DFT results

Formula	Space group	Case	measured	Functional	Remark	Result
Al2PAs	No. 160	-	-	GGA-PBEsol	-	bulk modulus 79 GPa
Hg2Re2O7	No. 227	-	-	GGA-PBE	-	net magnetic moment 0.11 μB/atom
BaPbZr2O6	No. 121	-	-	MACE-MPA-0 (machine-learned potential)	-	volume 15.0 Å³/atom
KLiNb2O6	R32	-	-	TPSS	-	hole mass (harmonic mean over directions) 1.964 m_e
SnSiO4	No. 82	-	-	GGA-PBE	doubtful	hole mass (harmonic mean over directions) 5.029 m_e
LiNbO3	No. 38	-	LiNbO3 (R3c): volume = 10.62 Å³/atom (300 K, diffraction)	GGA-PBEsol	-	volume 12.3 Å³/atom
InBSH4	No. 216	-	-	GGA-PBEsol	-	density of states within about 0.2 eV of the Fermi level 0.113 states/eV per atom
Ga2SeS	-	two-dimensional crystal, -1% biaxial strain in its plane	-	GGA-PBE	-	energy relative to the unstrained cell 1.903 meV/atom; mean in-plane stress, positive in tension -0.972 N/m
WTi3Se5Te3	No. 156	at 1 GPa	-	rVV10	-	density of states within about 0.4 eV of the Fermi level 0.565 states/eV per atom
WMo2Al	No. 40	+2.4% uniaxial strain along [001]	-	r²SCAN	-	lattice constant a 4.914 Å; lattice constant b 6.965 Å; lattice constant c 7.198 Å; density 10.86 g/cm³; mean distance to the nearest neighbour 2.553 Å; shortest distance from Al to its first shell of neighbours 2.755 Å
BaSrTi2O6	I4mm	-	BaSrTi2O6 (alloy, Pm-3m): band gap = 3.46 eV (film, optical absorption edge)	r2SCANh	-	computed band gap 3.08 eV
Sn3N4	I-43d	-	-	LDA	-	volume 14.3 Å³/atom
TaV2MoO6	No. 146	-0.5% uniaxial strain along [0001]	-	GGA-PBEsol	-	density of states within about 0.2 eV of the Fermi level 0.427 states/eV per atom; spin polarisation near the Fermi level 75.93 %; largest spin moment on one atom 1.485 μB
Mg3HgSTe3	No. 25	-	-	GGA-PBEsol	-	computed smallest direct gap 1.074 eV
SiTi	No. 225	-1.5% biaxial strain in the (001) plane, other dimensions held	-	LDA	-	density of states at the Fermi level 0.274 states/eV per atom; mean Fermi velocity 3.486 10⁵ m/s; energy relative to the unstrained cell 7.827 meV/atom; mean in-plane stress, positive in tension -5.623 GPa
Cd2HgZn2S5	Cm	-	-	GGA-PBE	-	volume 23.6 Å³/atom
α-SnO	-	-3.6% biaxial strain in the (001) plane	-	PBE+D3(BJ)	doubtful	energy relative to the unstrained cell 26.45 meV/atom
In2O3	No. 60	-	In2O3 (cubic, Ia-3): formation enthalpy = -925.79 kJ/mol (298.15 K)	GGA-PBE	-	formation energy -1.54 eV/atom
Sc2InN3	P-3m1	-	-	LDA	-	computed band gap 0.93 eV
antifluorite K2ReCl6	-	-	-	r²SCAN	not the ground state	computed band gap 1.70 eV
CSi5	No. 44	-	-	GFN1-xTB (tight binding)	-	volume 17.8 Å³/atom
GaAlP2	No. 156	-	-	GGA-PBEsol	-	shear modulus (Hill average) 47.74 GPa; Young's modulus (Hill average) 120.8 GPa; elastic constant C11 155.8 GPa; elastic constant C12 57.02 GPa; elastic constant C13 41.00 GPa
InGaSbAs	No. 25	-	-	GGA-PBE	-	formation energy -0.18 eV/atom
La2Zr2O7 pyrochlore	-	+3% uniaxial strain along [001]	-	GGA-PBE	-	mean electron effective mass 0.97 m_e
AgB3P3	Pm	-	-	GGA-PBE	-	volume 16.9 Å³/atom
Ca3NCl3	No. 221	at 2 GPa	-	GGA-PBEsol	-	lattice constant a 5.262 Å; density 2.741 g/cm³; mean distance to the nearest neighbour 2.631 Å; shortest distance from Ca to its first shell of neighbours 2.631 Å; longest distance from Ca to its first shell of neighbours 2.631 Å; change in volume -3.285 %
Mo4S3Se3Te2	Pm	-	-	PBE+D3(BJ)	-	volume 19.8 Å³/atom
AgAuO	No. 123	-	-	GGA-PBEsol	-	elastic constant C44 3.62 GPa
In2AlN2Sb	No. 44	-	-	GGA-PBEsol	-	density 5.976 g/cm³; mean distance to the nearest neighbour 2.161 Å; lattice constant a 3.347 Å; lattice constant b 3.951 Å; lattice constant c 17.08 Å; mean distance from the N site to its 4 nearest neighbours 2.138 Å
ReMoSSe3	No. 156	-	-	LDA	-	density of states within about 0.2 eV of the Fermi level 0.574 states/eV per atom; largest spin moment on one atom 0.000 μB
Co2PtNi	No. 12	+3.6% biaxial strain in the (001) plane	-	GGA-PBEsol	-	longest distance from Co to its first shell of neighbours 2.686 Å; strain normal to the (001) plane -3.629 %
delafossite LuAgO2	R-3m	-	a = 3.409, c = 18.588 Å (powder XRD)	r²SCAN	-	lattice constant a 3.410 Å; lattice constant c 18.71 Å; density 8.328 g/cm³; mean distance to the nearest neighbour 2.107 Å